DFT results

Formula  Space group  System  Method  Remark  Result  lab value
Ga7AlTe2Se6  P3m1  -  HSE06+D3(BJ)  -  calculated smallest direct gap 1.610 eV  -
Co2 Mg1 Ta1  Fm3̄m  on the lattice of MgTaRu2  DFT-r2SCAN  -  compression modulus 98 GPa  -
MnCo4Te6  R-3  -3% biaxial strain in the (0001) plane, other dimensions held  PBEsol+DMFT  not the ground state  calculated band gap E_g 0.00 eV  -
Ba1 Ca3 Cu2 Pd6  R3m  -  MACE-MPA-0 (machine-learned potential)  -  lowest optical phonon frequency at Γ (imaginary shown as negative) 57.72 cm⁻¹  -
PbB2Se4  I422  -  MACE-MPA-0 (machine-learned potential)  -  compression modulus 41 GPa  -
Ga3Se2S  P3m1  +0.75% biaxial strain in the (0001) plane  r2SCAN+D3(BJ)  -  volume 23.7 A^3/atom  -
Sr2MnMoO6  I4/m  -  DFT-HSE06  doubtful  largest local spin magnetic moment μ_spin 2.675 Bohr magnetons  Sr2MnMoO6 (P21/c): ordered moment 4.17 μB (for Mn, 1.8 K, neutron powder diffraction)
Cr1 Cs1 Te2  R3m  at 1 GPa  DFT-HSE06  -  net spin moment 0.75 Bohr magnetons per atom  -